DFT (r2SCAN) predicts that the (11-21) surface of La3ZnAlS7 [P63] has a surface energy σ of 0.7 J m-2.

G₀W₀@r2SCAN (with r2SCAN's spin-orbit coupling added) predicts that Mg3Hg2Se5 [C2] has a minimum vertical band gap from one-shot GW with spin-orbit coupling of 2.33 eV and a computed minimum direct gap minus fundamental gap from G0W0 with spin-orbit coupling of 0.00 eV.

DFT (r2SCAN) predicts that the (100) surface of La4O4SeS2 [Amm2] has a surface energy σ of 0.8 J m-2.

DFT (r2SCAN) predicts that the (100) surface of osbornite (TiN) (slab: large) has a hydrogen adsorption energy calculated with the r²SCAN functional of 0.25 eV, a nitrogen adsorption energy calculated with the r²SCAN functional of 1.16 eV and a hydrogen adsorption energy minus nitrogen adsorption energy with the r2SCAN meta-GGA functional of -0.902 eV.

DFT (r2SCAN) predicts that Na3Os4O12 [Im-3] has a largest atom-resolved magnetic moment of 0.88 μ_B, a saturation magnetic polarisation J_s of 0.00 T, an absolute DOS spin polarization at E_F of 0.00 % and a lowest energy among non-FM spin configurations, referenced to FM of -134 meV per magnetic atom.

DFT (r2SCAN) predicts that the (100) surface of SrCu2Al9 [I41/amd] has a vacuum work function of 3.4 eV.

r2SCAN+rVV10 gives Ba2CaP2 [Ibam] a net magnetic moment μ of 0.0 μ_B/atom.

DFT (r2SCAN) gives La2Th2C3 [R-3m] a net magnetic moment μ of 0.0 μ_B/atom.

DFT (r2SCAN) predicts that the (001) surface of SrZrO3 [Pnma] has a surface energy σ of 1.3 J m-2.

DFT (r2SCAN) predicts that the (11-21) surface of MnNiAs [P-62m] has a hydrogen adsorption energy calculated with the r²SCAN functional of -0.61 eV, an oxygen adsorption energy calculated with the r²SCAN functional of -0.46 eV and a hydrogen adsorption energy minus oxygen adsorption energy with the r2SCAN meta-GGA functional of -0.16 eV.

DFT (r2SCAN) gives the (001) surface of Hf2TiN2 [Immm] a surface energy σ of 1.6 J m-2.

As measured, Zn (hcp, P63/mmc) has a work function of 4.24 eV (polycrystal). r2SCAN+rVV10 gives the (11-20) surface of hcp Zn a vacuum work function of 4.2 eV.

In the lab, Tl2Au2P2Se6 (C2/m) shows a volume of 25.81 Å³/atom (175 K, diffraction). DFT (r2SCAN) predicts that Tl2Au2P2Se6 [C2/m] has a volume per atom of 27 Å^3/atom.

hybrid DFT (HSE06) predicts that SrZn(CO3)2 [R-3] has a computed min. direct gap of 6.83 eV and a computed E_g (with SOC) of 6.12 eV.

band alignment (HSE06, as a correction to r2SCAN+rVV10) gives the (001) surface of Sr2CaZr3O9 [P4/mmm] (remark: a learned potential puts a cut that couldn't be used 0.48 J/m² lower; the crystal distorts in a learned potential) a barrier height min(Φ_e, Φ_h) from GaAs at the HSE06 level of 0.24 eV, an E_v(GaAs) − E_v (HSE06, lowest-energy facet) of 0.24 eV and a HSE06 CBO vs. GaAs at the lowest-energy facet of 3.20 eV.

r2SCAN+rVV10 gives Cs3GeSe3 [C2/c] a formation enthalpy of -1.2 eV atom⁻¹.